ordered Hf0.2Zr0.8Se2(10-11) (R-3m, no. 166), 8.5 Å slab
functional: r2SCAN+SOC
ionization potential (IP): 5.73 eV

InO3V (R3c, no. 161)
functional: DFT-LDA
remark: doubtful: it includes the strain energy of another functional's geometry
E_f: -2.23 eV/atom

LaNiSi (I41md), neutral Si-on-Ni antisite, 30-atom cell, from the pure elements
functional: PET-OMat-S (machine-learned potential)
formation energy E_f: -0.37 eV

Cd3S2Se (Cm, no. 8), Bi on the Se site (site 1 of 2), doped with 25% bismuth
functional: HSE06 hybrid DFT
remark: doubtful: a missing or small moment may come from starting with too little spin, or none
computed widest band gap in the vicinity of the Fermi level: 0.498 eV
computed energy separation between the highest filled and lowest empty states: 0.000 eV
cell spin magnetic moment: 0.000 Bohr magnetons
largest single-site spin moment (m_max): 0.000 Bohr magnetons

GaIn2P2Sb(11-20) (P3m1, no. 156), 6.4 Å slab
functional: GGA-PBEsol
remark: doubtful: it includes the strain energy of another functional's geometry
surface energy σ: 0.56 J/m^2

S2Se2TaW (P3m1, no. 156), P on the Se site (site 1 of 4), on 1 of 12 sublattice sites
functional: DFT-LDA
remark: doubtful: the average over energy may be far from the value at the Fermi level itself, and can even change the other way
density of states N(E) averaged over approximately EF ± 0.4 eV: 0.363 states/eV per atom

HfZrO3S (Pmm2), neutral Hf-on-Zr antisite, 24-atom cell
functional: GGA-PBEsol
mean radial shift ⟨Δr⟩ of the defect's first neighbours (negative if inward): -0.015 Å
largest displacement of a host atom: 0.018 Å

Y2CeH9 (P-3m1)
functional: GGA-PBEsol
largest single-site spin moment (m_max): 0.825 Bohr magnetons

ordered Mg0.75Cd0.25F2 (Pm-3m, no. 221)
functional: GGA-PBEsol
highest zone-center phonon frequency of the computed cell: 485.5 cm^-1

N3Nb2Ta (P-6m2, no. 187)
functional: GGA-PBEsol
unit-cell parameter a: 2.930 Å
length of lattice vector c: 8.584 Å

Cu3Sn (P63/mmc), (0001) surface, 8.4 Å film
functional: BLYP
remark: doubtful: it includes the strain energy of another functional's geometry
surface energy σ: 0.24 J/m^2

ordered AlAs0.5P0.5 (P3m1, no. 156), neutral Al vacancy (next to 3 As and 1 P), supercell of 36 atoms
functional: HSE06 hybrid DFT
computed widest band gap in the vicinity of the Fermi level: 1.228 eV
computed energy separation between the highest filled and lowest empty states: 0.202 eV
cell spin magnetic moment: 3 Bohr magnetons
largest single-site spin moment (m_max): 0.294 Bohr magnetons

AgAu2 (Immm, no. 71), Ga on the Au site, doped with 25% gallium
functional: GGA-PBEsol
density of states N(E) averaged over approximately EF ± 0.4 eV: 0.289 states/eV per atom

3R-S2W (R3m, no. 160), free-standing 2D crystal, 1L
functional: DFT-LDA
computed bandgap: 1.99 eV
experimental value: S2W (R3m): optical gap 2.0 eV (nanostructure, 1 layer, 295 K, photoluminescence)

Al4AsPSb2 (P-42m, no. 111)
functional: GGA-PBEsol
remark: doubtful
average high-frequency dielectric constant: 10.90

cubic In2S4Zn
functional: GGA-PBE
ρ: 4.557 g cm⁻³
average distance from each atom to its closest neighbor: 2.469 Å
unit-cell parameter a: 10.73 Å
average distance from Zn to its 4 nearest neighbors: 2.403 Å
experimental value: density 4.74 g/cm³ (spinel, prepared at 40 kbar and 670 K, quenched), a = 10.622 Å

BN, free-standing 2D crystal
functional: PET-OMAD-S (machine-learned potential)
average in-plane Young's modulus Y2D: 260.9 N/m

AlCo(11-20) (P-6m2, no. 187), 6.8 Å slab
functional: GGA-PBEsol
E_vac − EF: 4.26 eV

Hf3SSe2Te3 (Cm, no. 8)
functional: PBE+D3(BJ)
unit-cell parameter a: 14.26 Å
cell length b: 3.772 Å
length of lattice vector c: 9.105 Å
ρ: 7.857 g cm⁻³
average distance from each atom to its closest neighbor: 2.689 Å
lattice parameter β (conventional cell): 106.9 °

GeN8Si3Sn2 (C2, no. 5), neutral Ge on the Sn site, supercell of 28 atoms
functional: GGA-PBE
mean radial shift ⟨Δr⟩ of the defect's first neighbours (negative if inward): -0.154 Å
largest displacement of a host atom: 0.165 Å

cubic BaO3Sn (Pm-3m, no. 221), Au on the Ba site, doped with 12.5% gold
functional: r2SCAN meta-GGA
cell spin magnetic moment: 0.999 Bohr magnetons
largest single-site spin moment (m_max): 0.478 Bohr magnetons

NbPS(001) (Immm, no. 71), 6.0 Å slab
functional: optB88-vdW
density of states N(E) averaged over approximately EF ± 0.2 eV: 0.483 states/eV per atom

AlCu2InO4(10-10) (P-3m1, no. 164), 8.0 Å slab
functional: r2SCAN meta-GGA
surface energy σ: 0.70 J/m^2

Y2O3 (R-3c), neutral H interstitial, 30-atom cell
functional: DFT-LDA
cell spin magnetic moment: 1 Bohr magnetons
largest single-site spin moment (m_max): 0.355 Bohr magnetons

Br2Pb (P6_3mc, no. 186), free-standing 2D crystal, 1L
functional: r2SCAN+rVV10
computed bandgap: 3.21 eV
experimental value: bulk Br2Pb (Pnma): band gap 4.23 eV (from exciton spectrum)

GeCrTe3 (R-3), sheet, 1 layer
functional: DFT-LDA
ionization potential (IP): 5.07 eV

MnNa6Te4 (P6_3mc, no. 186), Sb on the Te site (7-fold site), doped with 12.5% antimony
functional: HSEsol
computed widest band gap in the vicinity of the Fermi level: 1.277 eV
computed energy separation between the highest filled and lowest empty states: 0.469 eV
cell spin magnetic moment: 9 Bohr magnetons
largest single-site spin moment (m_max): 4.380 Bohr magnetons

B20 RuGe (P213), (001) surface, 9.7 Å film
functional: LAK
remark: doubtful: it includes the strain energy of another functional's geometry
surface energy σ: 1.48 J/m^2

ordered RuGe0.25Si0.75 (R3, no. 146), Mn on the Ru site (next to 1 Ge, 6 Ru and 6 Si), doped with 12.5% manganese
functional: GGA-PBE
remark: doubtful: the moment doesn't fit the electron count, so bands are partly filled on this k-mesh
cell spin magnetic moment: 3.415 Bohr magnetons
largest single-site spin moment (m_max): 2.822 Bohr magnetons

CoMn (R-3m), (10-10) surface, 3.5 Å film
functional: PET-OMat-S (machine-learned potential)
surface energy σ: 2.73 J/m^2

ZB AsGa
functional: PET-MAD-S 1.6 (machine-learned potential)
V/N: 22.8 Å^3/atom
experimental value: volume 22.59 Å³/atom (diffraction)

coloradoite (HgTe), (110) surface, 9.2 Å slab
functional: HSE06 hybrid DFT
computed bandgap: 1.34 eV
experimental value: bulk HgTe (F-43m): band gap 0.0 eV (300 K)